When Ca2 O12 Pd2 Se1 Te1 (C2) is calculated with r²SCAN, the calculated bandgap is 2.11 eV.
We ran HSE12 on Ir1 Ni5 Ta1 Ti1 (Pmm2) (-0.5% biaxial strain in the (010) plane) and found that its calculated bandgap is 0.00 eV.
We ran HSE on B1 Cd1 Mg2 N3 (P6_3/mmc) and found that its calculated bandgap is 0.71 eV.
We ran GGA-PBEsol on Ag4 O8 Si1 Sn1 Zn2 (P1) (-2.4% biaxial strain in the (100) plane) and found that its calculated bandgap is 0.00 eV.
When Ag3 C6 Cs1 K2 (C2/m) is calculated with DD-r²SCANH, the calculated bandgap is 4.77 eV.
When Be2HgSe3 (Cc) is calculated with TPSS, the calculated bandgap is 1.80 eV.
We ran TASK on S4 Se1 Ti1 (P2/m) (-3.6% biaxial strain in the (100) plane, other dimensions held) and found that its calculated bandgap is 0.80 eV.
We ran DFT-LDA on Al1 Fe2 Mn1 (F-43m) (remark: not the ground state; doubtful) and found that its calculated bandgap is 0.00 eV.
When Mn2 Os1 Si1 (F-43m) (on the lattice of Mn2FeSi) is calculated with WC, the calculated bandgap is 0.00 eV.
We ran HSE on Al1 Cu2 Sr2 (R-3m) (-2.4% biaxial strain in the (0001) plane) and found that its calculated bandgap is 0.00 eV.
We ran HSE06+D3 on C2H2N2O (Pnma) (at 1 GPa) and found that its calculated bandgap is 5.34 eV.
As measured, Hf3 S5 Se1 (alloy, P-3m1) has a band gap of 1.73 eV (300 K, optical absorption edge). We ran HLE17 on Hf3 S5 Se1 (Cm) and found that its calculated bandgap is 1.29 eV.
When TaVAu4Ni2 (C222) is calculated with HSEsol, the calculated bandgap is 0.00 eV.
When Co1 Fe3 Ir4 Sr8 (R3m) is calculated with rVV10, the calculated bandgap is 0.00 eV.
When Al1 Ga1 Se3 (Cmc2_1) (+2.4% biaxial strain in the (010) plane) is calculated with HSE06+D3(BJ), the calculated bandgap is 2.31 eV.
We ran r²SCAN on Au3 O6 Sb1 (Cmmm) and found that its calculated bandgap is 0.00 eV.
When Au2 Cu1 Pd3 Sn8 (Pm) is calculated with optB86b-vdW, the calculated bandgap is 0.00 eV.
We ran HSEsol on C4 Co1 Y3 (C2/m) (on the lattice of Ca3CoC4) and found that its calculated bandgap is 0.00 eV.
We ran GGA-PBEsol on Lu2 S1 Te1 (R-3m) and found that its calculated bandgap is 0.00 eV.
We ran GW (G0W0 from r²SCAN) on Au1 Br2 I3 Rb2 (P-1) and found that its calculated bandgap is 1.02 eV.
We ran HSE on Ag4 Ni1 Sc5 (P4/mmm) and found that its calculated bandgap is 0.00 eV.
We ran rev-vdW-DF2 on Se1 Te3 W2 (Pm) (+1.5% biaxial strain in the (001) plane) and found that its calculated bandgap is 0.00 eV.
When Al1 As2 Ga3 P2 (Cm) is calculated with PBEsol+D3, the calculated bandgap is 1.25 eV.
Experiment gives TeO2 (Pbca) an optical gap of 3.7 eV (optical absorption). When beta-tellurium dioxide (Pbca) is calculated with RS-DDH, the calculated bandgap is 3.86 eV.
When germanium dibromide (GeBr2) (P6_3mc) is calculated with EV93, the calculated bandgap is 2.52 eV.
When zirconium germanate (ZrGeO4) (I4_1/amd) is calculated with DD-r²SCANH, the calculated bandgap is 7.10 eV.
Experiment gives Mg2SiO4 (forsterite, Pnma) a band gap of 8.7 eV (300 K, normal-incidence specular reflectance). When wadsleyite (magnesium orthosilicate) (Imma) is calculated with r²SCAN, the calculated bandgap is 5.57 eV.
When Al4 As3 Sb1 (R3m) (+2% uniaxial strain along [0001], other dimensions held) is calculated with HSEsol, the calculated bandgap is 1.12 eV.
When wolframite-type manganese molybdate (-1.5% biaxial strain in the (001) plane) is calculated with GGA-PBEsol, the calculated bandgap is 0.00 eV.
We ran B3LYP on Cu2 Se3 Si1 (Cc) (+1.5% biaxial strain in the (010) plane) and found that its calculated bandgap is 1.62 eV.
When Ge2 Pb1 Si5 (Pmm2) (at 8 GPa) is calculated with r²SCAN, the calculated bandgap is 0.00 eV.
We ran GGA-PBEsol on As2 La2 Ni2 Si1 Sn1 (P4mm) (-0.5% biaxial strain in the (001) plane) and found that its calculated bandgap is 0.00 eV.